First-principles data

Within r2SCAN+D3(BJ)-ATM, BaCaGeS4 in No. 11 is found to have an orientationally averaged electronic relative permittivity ε_r,∞ of 4.738 and a polarization-averaged long-wavelength refractive index of 2.177.
Within MACE-MPA-0 (machine-learned potential), Ba5OSe4 in No. 71 is found to have a ΔE_f of -2.06 eV per atom.
hexagonal WSi2 in P6222 was studied in MACE-MPA-0 (machine-learned potential) (remark: without LO-TO splitting), where its top zone-centre optical mode equals 430 cm^-1. Experimentally, WSi2 (I4/mmm) has a highest zone-centre phonon of 450 cm⁻¹ (film, Raman scattering).
TiPd5Si4 in No. 123 was studied in GGA-PBEsol, where its V/N equals 14.1 A^3/atom.
Ag2ZnGeSe2Te2 in No. 5 was studied in GW (G0W0@r2SCAN), where its calculated energy gap equals 0.32 eV.
LaCu4Pd in No. 216 (at the lattice parameters of LaPt4Pd) was studied in vdW-DF2, where its near-Fermi-level density of states (DOS, window half-width ≈ 0.2 eV) equals 0.748 states/eV per atom.
ordered In0.5GaAl0.5O3 in No. 148 ((0001) plane strained biaxially by +1.5%) was studied in r²SCAN, where its wavenumber of the lowest-lying optical phonon at the Brillouin zone centre (negative if imaginary) equals 116.8 cm^-1, its orientationally averaged electronic relative permittivity ε_r,∞ equals 3.804, its polarization-averaged long-wavelength refractive index equals 1.950 and its birefringence n_∥ − n_⊥ relative to the optic axis equals -0.172.
YAgSeS in No. 156 ((0001) plane strained biaxially by -0.5%) was studied in MS-B86bl, where its total energy per atom referenced to zero strain equals 0.466 meV atom⁻¹ and its ⟨σ_∥⟩ (tension positive) equals -0.505 GPa.
ordered Sr0.5Ca1.5NF in No. 166 was studied in r2SCAN+D3(BJ)-ATM, where its m_e* equals 0.44 m0.
ordered Mg0.5Zn0.5Se in No. 122 was studied in HSE, where its ΔE_f equals -1.13 eV per atom.
Within SCAN+rVV10, molybdenum triboride (MoB3) in No. 166 ((0001) plane strained biaxially by +1.6%) is found to have a near-Fermi-level density of states (DOS, window half-width ≈ 0.2 eV) of 0.107 states/eV per atom, a total energy per atom referenced to zero strain of 8.687 meV atom⁻¹ and a ⟨σ_∥⟩ (tension positive) of 9.484 GPa.
Ba2SrPbSe4 in P2/m was studied in PET-MAD-S 1.6 (machine-learned potential), where its ΔE_f equals -1.97 eV per atom.
Within GGA-PBEsol, Ti2S in P63/mmc is found to have a V/N of 15.5 A^3/atom. Experimentally, Ti2S (Pnnm) has a volume of 14.72 Å³/atom (diffraction).
Within BEEF-vdW, anatase (titania) is found to have a V/N of 11.8 A^3/atom. In experiments on TiO2 (I41/amd), the volume is 12.01 Å³/atom (diffraction).
Within SCAN, RbY2TlSe4 in No. 187 (remark: doubtful: it includes the strain energy of another functional's geometry) is found to have a ΔE_f of -1.79 eV per atom.
ordered Cd0.75Hg0.25O in No. 221 was studied in GGA-PBEsol, where its wavenumber of the lowest-lying optical phonon at the Brillouin zone centre (negative if imaginary) equals 74.91 cm^-1.